Simulation summary

compound & symmetry & case & observed & method & remark & magnetic moment per atom [μB per atom] \\
\hline
Co2GaGe & Fm-3m & under biaxial strain of +1.5% in the (001) plane & - & DFT (PBEsol) & - & 0.30 \\
SrMnGe & P4/nmm & - & - & DFT (PBEsol) & doubtful: the run may have ended in a false, metastable or unconverged electronic or spin state & 0.72 \\
LuGdO4 & Cm & - & - & r2SCAN meta-GGA & - & 1.17 \\
Nb3Ni & Pm-3n & fixed Nb3Pt cell & - & HSE06 hybrid DFT & - & 0.00 \\
LaMn2Ge2N & Cmmm & under biaxial strain of +2% in the (001) plane & - & r2SCAN meta-GGA & - & 0.00 \\
ilmenite NiTiO3 & - & - & saturation moment per atom = 0.446 μB (in a saturating field, 1.5 K, pulsed-field magnetisation) & PBEsol+U & not the ground state & 0.40 \\
Mg2Mn2S3Se & R3m & - & - & SOGGA & not the ground state & 1.25 \\
Cu2InFeSe4 & I-42m & - & - & HSE06 hybrid DFT & - & 0.62 \\
GdSc4 & I4/mmm & - & - & MVS & not the ground state & 1.54 \\
Ba2LaRuO6 & R-3 & - & - & B1WC & not the ground state & 0.30 \\
Re2CoGa & F-43m & fixed Mn2CoGa cell & - & DFT-LDA & - & 0.36 \\
CoIrPt8 & P4/m & - & - & r2SCAN meta-GGA & - & 0.39 \\
BaTiMnP2O & Pmmm & - & - & BEEF-vdW & - & 0.51 \\
Cu2SiO4 & I-42d & - & - & rMS-RPBEl & - & 0.29 \\
CaFeF6 & R-3 & - & - & PBEsol+SOC & - & 0.25 \\
MgCoGa & I4mm & fixed MgRuGa cell & - & PBEsol+SOC & - & 0.22 \\
Mn2FeGe3 & Cmmm & - & - & N12 & - & 0.87 \\
MgVO2 & C2/m & uniaxial [100] strain of +2%, laterally clamped & - & HSE06 hybrid DFT & - & 0.00 \\
VSn2S5Se & P3m1 & - & - & DFT (PBEsol) & - & 0.11 \\
MnFePtGa & F-43m & - & - & r2SCAN meta-GGA & - & 1.54 \\
Fe3Ni3SbAs2 & P-62m & - & - & PBEsol+SOC & not the ground state & 0.79 \\
Co2B & I4/mcm & at 8 gigapascals & Co2B (I4/mcm) at ambient pressure: saturation moment per atom = 0.5222 μB (single crystal, easy-axis spontaneous magnetization from Arrott-Belov plots) & optB88-vdW & - & 0.57 \\
CaInVF6 & P312 & -2.25% uniaxial strain along [0001] & - & r2SCAN+rVV10 & - & 0.22 \\
Fe7Al2 & P-3m1 & at 6 gigapascals & - & DFT (PBEsol) & - & 1.43 \\